crystal & space group & case & functional & result & expt. \\
\hline
Mn2Ni3Si & P63/mmc & - & r2SCAN meta-GGA & a-axis lattice constant 4.776 Å; c-axis length 7.291 Å & - \\
orthorhombic Pb$_8$PdAg & C222, #21 & - & GGA-PBEsol & DOS within ~0.4 eV of E$_F$ 0.454 states/eV per atom & - \\
cubic PbMo$_3$ & Pm-3n, #223 & - & GGA-PBEsol & DOS within ~0.4 eV of E$_F$ 0.637 states/eV per atom & - \\
triclinic La$_6$As$_2$SbBi$_3$ & P-1, #2 & P$_\text{Bi}$ (site 2 of 2), substitution level 1/9 & r2SCAN meta-GGA & substitution energy E$_{sub}$ -0.66 eV & - \\
monoclinic SnPbSTe(010) slab & Cm, #8 & thickness t = 4.3 Å & HISS & ionization potential 5.30 eV & - \\
monoclinic PdNiPt$_2$Zr$_4$ & Pm, #6 & - & GGA-PBEsol & mean atomic volume 18.1 Å³/atom & - \\
tetragonal CdS & P4$_2$/mnm, #136 & - & HSE06 hybrid DFT & mean atomic volume 26.8 Å³/atom & CdS (F-43m): volume = 24.81 Å³/atom (diffraction) \\
Be3N2 & P63/mmc & (10-10) surface, 7.4 Å film & DFT-LDA & theoretical band-gap energy 3.42 eV & Be3N2 (Ia-3): band gap = 3.8 eV (film, ellipsometry) \\